Calculations on Pb₂SnSrTe₄ (space group P2/m) (cell parameters taken from CaPb₂SnTe₄) with DFT-PBEsol yield a calculated band gap of 0.5 eV.

With DFT-HSE06, we obtain for stannite Cu2CdSnS4 (space group I-42m) (+2.4% uniaxial strain along [001]) a calculated band gap of 1.2 eV. Experiment gives unstrained Cu2CdSnS4 (I-42m) a band gap of 1.45 eV.

With SCAN0, we obtain for Cd₂Mg₃Se₆Zn (space group P-4m2) a calculated band gap of 3.5 eV.

With HSEsol, we obtain for MnAu4 (space group C2/m) (remark: not the ground state) a calculated band gap of 0.0 eV.

Calculations on CoTi₂ (space group I4/mcm) with BEEF-vdW yield a calculated band gap of 0.0 eV. In experiments on CoTi2 (Fd-3m), the band gap is 0 eV (a metal, no gap).

With DFT-HSE06, we obtain for Cs₂I₄InNa (space group P2/m) (biaxially strained by +3% in the (001) plane) a calculated band gap of 3.4 eV.

With SCAN, we obtain for As₃Y₂Zr (space group I4/mmm) a calculated band gap of 0.0 eV.

Calculations on GeO₆Sr₂Ti (space group C2/m) (cell parameters taken from Sr₂TiSnO₆) with DFT-HSE06 yield a calculated band gap of 3.8 eV.